Compound; Symmetry; System; measured; Functional; Remark; Calculated E_g [eV]
β-quartz germania; -; -; GeO2 (rutile, P42/mnm): band gap = 4.68 eV (10 K, optical absorption); HSE06 hybrid DFT; -; 5.24
lithium metathiogermanate; Cc; +1.12% shear, axes [001] and [010]; -; DFT (PBE); -; 2.38
Co₃GePd₃Si₂; P6̄; -; -; r2SCAN+rVV10; -; 0.00
C₄PbSi₃; Amm2; Amm2 ordering; -; PBE+D3(BJ); -; 0.58
HfMg₂O₆Si; R3; -; -; HSE06@PBE; -; 6.66
Mo₃S₇SeV; Cm; pressurized to 6 GPa; -; GFN1-xTB (tight binding); -; 0.00
titanium dioxide; P4₂/nmc; -; TiO2 (anatase, I41/amd): band gap = 3.2 eV; DFT (PBE); -; 2.53
B₈CuFe; C2/m; -; -; r2SCAN meta-GGA; -; 0.00
GaN₂Sc; Fd3̄m; -; -; DFT (PBEsol); -; 1.30
Mn₂P₂S₃Se₃; R3; under biaxial strain of +1% in the (0001) plane; -; rev-vdW-DF2; -; 0.83
ZnSiS3; R3c; +2% uniaxial strain along [0001], other dimensions held; -; HSE06@PBE; doubtful: the step to a band edge, which was taken from another method's bands, may not hold here; 0.95
MoS₄Sn; P3m1; pressurized to 4 GPa; -; rev-vdW-DF2; -; 0.00